First-principles data

We ran PBEsol on BaSrGeSe4 in Pm and found that its computed bandgap energy is 1.20 eV. We ran PBEsol on BaFeRhP2 in I-4m2 (+0.5% strain applied along the [001] axis) and found that its lowest zone-center optical phonon frequency (negative if imaginary) is 88.76 cm⁻¹. We ran r²SCAN on LiGeF3 in R3m and found that its heat of formation is -2.62 eV/atom. When La2CuSi in Pmmm is calculated with r²SCAN, the cell volume per atom is 25.0 Å^3/atom. When BaCa2MgSi2O8 in P-3 is calculated with HSE06, the cell volume per atom is 12.4 Å^3/atom. In experiments on it, the volume is 12.38 Å³/atom (diffraction). When ordered InBr0.6I0.4 in C2/m is calculated with r²SCAN+SOC, the computed bandgap energy is 1.29 eV. When chalcopyrite-type ZnGeP2 (+1% (110) biaxial strain) is calculated with PBEsol (remark: doubtful), the average high-frequency dielectric constant is 12.45 and the zero-frequency electronic refractive index (directional average) is 3.529. Experiment gives unstrained ZnGeP2 (chalcopyrite, I-42d) an electronic permittivity of 10.07 and a refractive index of 3.09. When HfZr4TaN6 in P3m1 is calculated with PBEsol, the heat of formation is -1.77 eV/atom. When rock-salt BaO (-1.2% (001) biaxial strain) is calculated with LDA, the computed lowest direct band-gap energy E_dir is 1.598 eV. When unstrained BaO (NaCl type, Fm-3m) is measured, the smallest direct gap is 3.98 eV (single crystal, 2 K, direct gap at X point). When Al6Sn5 in R-3c is calculated with HSE06, the computed lowest direct band-gap energy E_dir is 0.891 eV and the directionally averaged hole effective mass (harmonic mean) is 0.097 mₑ. We ran EV93 on Cd6SeS3Te2 in C2 and found that its computed lowest direct band-gap energy E_dir is 1.173 eV. We ran r²SCAN on Hg3Zn4Se7 in R3 and found that its me* is 0.06 mₑ. We ran r²SCANh+SOC on CsICl2 in P63/mmc and found that its computed bandgap energy is 3.21 eV. When NaCl-type MgSe (+2.4% strain applied along the [001] axis) is calculated with HSE06, the computed lowest direct band-gap energy E_dir is 3.333 eV. Experiment gives unstrained MgSe (zinc blende, F-43m) a band gap of 4.05 eV (300 K). When ScNbMoGa in P4mm is calculated with optB88-vdW, the lowest zone-center optical phonon frequency (negative if imaginary) is 118.1 cm⁻¹. We ran r²SCAN on LaYO3 in P3m1 (-2.25% (0001) biaxial strain, out-of-plane dimension fixed) and found that its computed lowest direct band-gap energy E_dir is 4.952 eV.